Computed values

PBE+D3(BJ) predicts that a two-dimensional crystal of niobium diselenide (NbSe2) in R-3m (N = 2 layers) has a density of states within about 0.2 eV of the Fermi level of 0.602 states/eV per atom. PBE0@PBE gives Al2SbP in P-4m2 a computed band gap of 1.83 eV. MS2 predicts that the (10-10) surface of wurtzite CdTe in P63mc (7.9 Å film) (remark: doubtful: it includes the strain energy of another functional's geometry) has a surface energy of 0.23 J/m². LDA gives a neutral vacancy on the Te sublattice in Ge4SSe2Te in Pm (32-atom cell, chemical potentials of the pure elements) (remark: doubtful: it includes the strain energy of another functional's geometry) a formation energy of 1.97 eV. LDA (VWN) gives Lu2Pd2In (100) in P4/mbm (7.5 Å slab) (remark: doubtful: it includes the strain energy of another functional's geometry) a surface energy of 1.61 J/m². MACE-MPA-0 (machine-learned potential) predicts that InAlGa2As3Sb in Cm has a formation energy of -0.29 eV per atom. r2SCAN predicts that Mg2SSe (11-20) in R3m (14.2 Å slab) has an ionization energy of 6.51 eV. PBE gives Zn5S2SeTe2 in Imm2 a lowest optical phonon at the zone centre (negative if imaginary) of 41.46 cm⁻¹. revPBE predicts that Ti4Ni4SnGeSi2 in Pm (remark: doubtful: it includes the strain energy of another functional's geometry) has an energy of mixing from Ti2Ni2GeSi and Ti2Ni2SnSi in the Pmn21 structure of 10.99 meV/atom. PBEsol gives TiMoN2 (10-10) in P-3m1 (9.8 Å slab) a work function of 4.26 eV. PBEsol predicts that a neutral vacancy on the In sublattice in YSc2InN4 in I-4m2 (32-atom supercell) has a mean outward shift of the defect site's first shell of neighbours of 0.108 Å and a largest shift of a host atom of 0.113 Å. PBE predicts that MnNiP in Pnma has a volume of 11.4 Å³ per atom. When ZrS2 (P-3m1) is measured, the ionisation energy is 6.9 eV (single crystal, (001) face, photoemission threshold). PBEsol predicts that the (100) surface of zirconium disulfide (ZrS2) in Pca21 (12.8 Å slab) has an ionization energy of 4.16 eV. LDA predicts that a two-dimensional crystal of hexagonal graphite (carbon) (N = 3 layers) (remark: doubtful: differences from other cells or methods may come from unequal k-meshes, smearings or other settings) has a cleavage energy of 0.20 J/m². PBEsol predicts that MoMn (010) in Cmmm (12.7 Å slab) has a mean distance to the nearest neighbour of 2.540 Å, a distance between the film's outermost nuclei of 10.60 Å and a shortest distance between two atoms of 2.523 Å. PBEsol predicts that a Sb-on-Si substitution in fluorite-type nickel disilicide (1 of 16 replaced) has a density of states within about 0.4 eV of the Fermi level of 0.320 states/eV per atom.